First-principles data

Crystal; Symmetry; Functional; Elastic constant C33 [GPa]; Elastic constant C44 [GPa]; Elastic constant C66 [GPa]; lab value
rock salt magnesium sulfide; Fm3̄m, cubic; HSE06; 150; 58.2; 58.2; -
Cr3Si-type V₃Ge; -; revPBE+D3; 282; 63.3; 63.3; C44 69.8 GPa (at room temperature, by ultrasonic pulses, on a single crystal)
α-WB; I41/amd; vdW-DF3-opt2; 587; 225; 255; -
C15 TaV2; Fd-3m; optB88-vdW; 253; 28.0; 28.0; -
cubic ytterbium telluride; Fm3̄m, cubic; r2SCAN+D4; 116; 22.3; 22.3; -
Bi12GeO20; I23; rev-vdW-DF2; 122; 26.1; 26.1; C44 25.5 GPa (single crystal, 300 K)
gray As; R-3m; MS2; 42.9; 55.8; 50.8; C33 59.1 GPa (α-As), C44 22.6 GPa (α-As), C66 50 GPa (single crystal, ultrasonic pulse echo)
fluorite cerium dioxide; -; PBE0; 403; 55.7; 55.7; C44 60 GPa (fluorite, single crystal, 298 K)
α-CsCl; Pm-3m; GGA-PBEsol; 37.6; 9.0; 9.0; C44 8.04 GPa (CsCl type, single crystal, 298 K)
samarium aluminate perovskite; -; RPBE; 341; 127; 138; -
sillenite bismuth silicon oxide; -; r2SCANh; 133; 21.5; 21.5; C44 24.7 GPa
chalcopyrite copper aluminum disulfide; -; r2SCAN0; 121; 52.3; 51.2; -
monoclinic cesium dihydrogen phosphate; P2₁/m, monoclinic; GGA-PBEsol; 32.5; 9.1; 6.1; -
niobium; -; vdW-DF2; 216; 12.8; 12.8; C44 29 GPa (bcc)
Ca3Fe2Si3O12; Ia-3d; r2SCAN+D4; 287; 82.7; 82.7; C44 85 GPa (andradite, garnet, single crystal, 298 K, 96 mol% andradite)
fluorite-type Ga₂Au; -; revPBE; 76.5; 22.5; 22.5; -